Computed values

HfSn₃O₈ (space group #12), biaxially strained by +1.6% in the (001) plane by HSE06@PBE -> calculated band gap 3.55 eV
ordered Ta₁.₅Nb₀.₅S₅ (space group #25) by GGA-PBEsol (remark: doubtful: it includes the strain energy of another functional's geometry) -> formation energy -0.72 eV per atom
rutile HfO2 (space group P42/mnm), +1.5% biaxial strain in the (001) plane by PET-OMat-S (machine-learned potential) (remark: without LO-TO splitting) -> highest zone-center phonon frequency 747 cm⁻¹ [measured: unstrained HfO2 (monoclinic, P21/c): highest zone-centre phonon 774 cm⁻¹ (highest Raman-active mode, Raman spectroscopy)]
Ba4PdO6 (space group R-3c) by HSE06@PBE -> calculated smallest direct gap 2.903 eV
SnPtS₄, nanosheet, εxx = +3%, other strain components zero, x ∥ shortest lattice vector by r²SCAN -> energy relative to the unstrained cell 9.320 meV/atom, uniaxial stress, positive in tension 2.665 N/m
InGaAl₂P₄ (space group #8), biaxially strained by -4.5% in the (001) plane by GFN1-xTB (tight binding) -> energy relative to the unstrained cell 35.57 meV/atom, mean in-plane stress, positive in tension -5.786 GPa
fcc silver by CHGNet 0.3.0 (machine-learned potential) -> volume 18.0 Å³ per atom [measured: volume 16.87 Å³/atom (diffraction)]
ZrTiGe₂Si₂ (space group #22) by PW91 (remark: doubtful: it includes the strain energy of another functional's geometry) -> formation energy -0.45 eV per atom
MnZnO₃ (space group #155), biaxially strained by +3% in the (0001) plane by AM05 -> largest spin moment on one atom 2.294 μB
VCo₂Pb (space group #225) by LDA -> net magnetic moment 0.75 μB per atom
InGaAsSb (space group R3m) by PET-MAD-S 1.6 (machine-learned potential) -> volume 28.8 Å³ per atom
BiSbSe2Te (space group R3m) by PBE+D3 -> mean electron effective mass 0.12 electron masses
Al₃As₂Sb (space group #156) by GGA-PBEsol (remark: doubtful) -> mean electron effective mass 0.10 electron masses
V₃Se₄ (space group #12) by LDA -> net magnetic moment 0.28 μB per atom
Hf₂GeSiO₈ (space group #82) by HSEsol -> calculated smallest direct gap 6.559 eV
InGaAs2 (space group P3m1) by PBEsol+D3(BJ) -> formation energy -0.17 eV per atom
VNbCSi (space group #160) by PET-MAD-S 1.6 (machine-learned potential) -> formation energy -0.49 eV per atom
ZrPtS₂Se₂ (space group #10) by PBE+D3(BJ) -> formation energy -0.87 eV per atom
CsRb₂EuBi₄ (space group #63) by PBE+U -> net magnetic moment 0.92 μB per atom
Heusler LuCu₂In by SevenNet-0 (machine-learned potential) -> formation energy -0.33 eV per atom
HfTa₂NbC₄ (space group #8), biaxially strained by -1.5% in the (001) plane by LDA -> volume 10.8 Å³ per atom
Re₂WMoTe₈ (space group #6) by PBE+D3(BJ) -> density of states within about 0.4 eV of the Fermi level 0.406 states/eV per atom
Zr₃MoN₄ (space group #65), under 3 GPa by GGA-PBEsol -> lattice constant a 6.275 Å, lattice constant b 8.942 Å, lattice constant c 3.182 Å, density 7.918 g/cm³, mean distance to the nearest neighbour 2.229 Å, shortest distance from Zr to its first shell of neighbours 2.219 Å
ordered ZnS₀.₅Se₀.₅ (space group #156), P3m1 ordered phase, 12% dissimilar pairs by GGA-PBEsol -> energy relative to the P3m1 order with 38% unlike pairs -0.294 meV/atom
ordered In₀.₅Al₀.₅N (space group #156), biaxially strained by +2% in the (112̄0) plane by GGA-PBE -> volume 13.7 Å³ per atom
MoCoSi (space group #216) by LDA (remark: doubtful: the smearing may have much effect on the result) -> net magnetic moment 0.00 μB per atom
Zr2FeSe2S2 (space group Cm), -0.5% biaxial strain in the (001) plane by GGA-PBE -> lattice constant a 13.88 Å, lattice constant b 3.706 Å, lattice constant c 6.478 Å, density 5.123 g/cm³, mean distance to the nearest neighbour 2.411 Å, shortest distance from Fe to its first shell of neighbours 2.219 Å
WMoSe4 (space group P-6m2) by optB88-vdW -> volume 21.3 Å³ per atom
B20 cobalt monosilicide (space group #198), +1% [001] uniaxial strain by MACE-MPA-0 (machine-learned potential) -> volume 10.8 Å³ per atom
B8 aluminum phosphide, ε_biax = +1% in the (0001) plane, all other strains zero by GGA-PBE -> density of states within about 0.2 eV of the Fermi level 0.158 states/eV per atom, mean Fermi velocity 6.032 10⁵ m/s, energy relative to the unstrained cell 2.535 meV/atom, mean in-plane stress, positive in tension 2.262 GPa
MgCdZn₄O₆ (space group #8), -2.4% [010] uniaxial strain by PBE+D3(BJ) -> hole mass (harmonic mean over directions) 0.460 m_e
ordered Si₀.₅Ge₀.₂₅Sn₀.₂₅ (space group #25) by LDA (remark: doubtful: the gap is so narrow that the bands may be crossed or inverted) -> calculated smallest direct gap 0.285 eV